First-principles data

| Compound | Space group | experiment | Method | Cell volume per atom [Å3/atom] |
|---|---|---|---|---|
| tetragonal Ba$_{24}$MnSi$_{7}$O$_{40}$ | I$\bar{4}$m2, No. 119 | - | r²SCAN0 | 16.6 |
| tetragonal Ta$_{3}$Te$_{2}$ | I4/mmm, No. 139 | - | DFT-r2SCAN | 23.1 |
| cubic Hf$_{6}$Al$_{2}$N | Fm$\bar{3}$m, No. 225 | - | DFT-r2SCAN | 18.5 |
| In2Cr3O8 | C2/m | - | DFT-r2SCAN | 11.1 |
| orthorhombic Rh$_{5}$Si$_{3}$ | Pbam, No. 55 | - | DFT-PBEsol | 13.0 |
| cubic Ir$_{7}$In | Fm$\bar{3}$m, No. 225 | - | DFT-r2SCAN | 14.8 |
| CaNiSi2O6 | C2/c | volume 10.89 Å³/atom (diffraction) | r²SCAN+U | 10.9 |
| tetragonal Th$_{3}$Si$_{2}$ | P4/mbm, No. 127 | volume 25.50 Å³/atom (diffraction) | DFT-r2SCAN | 25.7 |